Computed values

1. ScSi(110) surface in Cmcm, outer planes as cut: Si/Si/Sc/Sc at depths of 0.0/0.6/1.6/2.7 Å, axes: 4.0 × 9.9 × 3.7 Å: optB88-vdW//rev-vdW-DF2 (remark: not checked against measurements) E_vac − E_F 5.08 eV
2. RhSi(101) surface in Pnma, outer planes as cut: Rh2/Si/Si/Si at depths of 0.0/0.2/0.7/1.8 Å, axes: 5.6 × 3.1 × 6.4 Å: r2SCAN+rVV10//rev-vdW-DF2 (remark: not checked against measurements) E_vac − E_F 4.56 eV
3. Cu(100) with Sn in a quarter of its top layer: GGA-PBEsol (remark: the added element's arrangement is assumed) E_vac − E_F 4.51 eV
4. Rh in Fm-3m, (100) surface, unreconstructed: RPBE on rescaled PBEsol geometries (remark: not checked against measurements) E_vac − E_F 4.89 eV [measured: work function 5.3 eV (single crystal, (100) face, recommended value from a review of measurements)]
5. Ti(01-14) surface in P63/mmc, unreconstructed (0001) vicinal: LDA on rescaled PBEsol geometries (remark: not checked against measurements) E_vac − E_F 3.91 eV [measured: Ti (hcp, P63/mmc): work function 4.33 eV]
6. CuAl(201) surface in C2/m, outer planes as cut: AlCu/Al/Al/Al2Cu at depths of 0.0/0.1/0.8/1.6 Å, axes: 12.1 × 4.1 × 6.9 Å: r2SCAN+rVV10//rev-vdW-DF2 (remark: not checked against measurements) E_vac − E_F 4.65 eV
7. W in Im-3m, (7 7 -2) facet, unreconstructed (110) vicinal: LDA on rescaled PBEsol geometries (remark: not checked against measurements) E_vac − E_F 4.79 eV
8. VAl3(101) surface in I4/mmm, outer planes as cut: Al/V/Al/Al at depths of 0.0/0.9/1.7/2.6 Å, axes: 3.8 × 3.8 × 8.3 Å: rev-vdW-DF2 (remark: not checked against measurements) E_vac − E_F 4.64 eV